compound, symmetry, case, theory, remark, result, lab value
Mg3Pd12Ga, P4/mmm, -, HISS, -, "near-Fermi-level density of states (DOS, window half-width ≈ 0.4 eV) 0.549 states/eV per atom", -
SrPt2Zn4 intermetallic, P4_2/mnm, -, PBEsol, -, "near-Fermi-level density of states (DOS, window half-width ≈ 0.4 eV) 0.294 states/eV per atom", -
NbSn4S8Se2, P-3m1, "Bi replacing Sn (Bi_Sn) (next to 3 S and 3 Se), 1/16 substitution", r2SCAN+rVV10, -, "near-Fermi-level density of states (DOS, window half-width ≈ 0.4 eV) 0.201 states/eV per atom", -
LaRuSn intermetallic, C2/m, -, PBEsol, -, "near-Fermi-level density of states (DOS, window half-width ≈ 0.4 eV) 0.518 states/eV per atom", -
Ta7W5 intermetallic, Cmmm, -, LDA, -, "near-Fermi-level density of states (DOS, window half-width ≈ 0.4 eV) 0.817 states/eV per atom", -
strontium palladium rhodium germanide SrPdRhGe2, P4/nmm, "neutral Sr-site vacancy (V_Sr), 30 atoms/cell", HSE06, -, "near-Fermi-level density of states (DOS, window half-width ≈ 0.4 eV) 0.356 states/eV per atom", -
lead palladium oxide PbPdO2, Imma, "neutral Pd-site vacancy (V_Pd), 32 atoms/cell", PBEsol, -, "near-Fermi-level density of states (DOS, window half-width ≈ 0.4 eV) 0.356 states/eV per atom", -
barium magnesium platinum oxide Ba2MgPtO6, Fm-3m, -, PBEsol, -, "near-Fermi-level density of states (DOS, window half-width ≈ 0.4 eV) 0.622 states/eV per atom", -
Y2Ru2O7, Fd-3m, -, BEEF-vdW, -, "near-Fermi-level density of states (DOS, window half-width ≈ 0.4 eV) 0.650 states/eV per atom; degree of spin polarisation around EF -30.05 %; largest local magnetic moment (spin contribution) 0.916 μ_B", "ordered moment = 1.36 μB (cubic pyrochlore, for Ru, neutron powder diffraction)"
hafnium zirconium nitride Hf3ZrN4, P-6m2, "neutral Hf-site vacancy (V_Hf) (site 2 of 2), 32 atoms/cell", r2SCAN, -, "near-Fermi-level density of states (DOS, window half-width ≈ 0.4 eV) 0.243 states/eV per atom", -
NbRuCoAg intermetallic, Pmmm, -, optB86b-vdW, -, "near-Fermi-level density of states (DOS, window half-width ≈ 0.4 eV) 0.721 states/eV per atom; largest local magnetic moment (spin contribution) 0.745 μ_B", -
TaNb2Co9 intermetallic, R-3m, -, PBEsol, -, "near-Fermi-level density of states (DOS, window half-width ≈ 0.4 eV) 1.094 states/eV per atom; Hill-averaged shear modulus GH 138.4 GPa; E_VRH 354.3 GPa; C11 462.6 GPa; C12 179.8 GPa; C13 156.9 GPa", -
MgZrPdZn, F-43m, "neutral Zr-on-Mg antisite, 32-atom cell", OFR2, "doubtful: the average over energy may be far from the value at the Fermi level itself, and can even change the other way", "near-Fermi-level density of states (DOS, window half-width ≈ 0.4 eV) 0.493 states/eV per atom", -
rock-salt HfN, Fm-3m, "Zr replacing Hf (Zr_Hf), 1/27 substitution", PBEsol, -, "near-Fermi-level density of states (DOS, window half-width ≈ 0.4 eV) 0.283 states/eV per atom", -
rhodium palladium antimonide Rh2PdSb, I4/mmm, "Ni replacing Rh (Ni_Rh), 1/16 substitution", r2SCAN, -, "near-Fermi-level density of states (DOS, window half-width ≈ 0.4 eV) 0.874 states/eV per atom", -
anti-ReO3-type Na3N, -, "O replacing N (O_N), 1/8 substitution", r2SCAN, -, "near-Fermi-level density of states (DOS, window half-width ≈ 0.4 eV) 0.160 states/eV per atom", -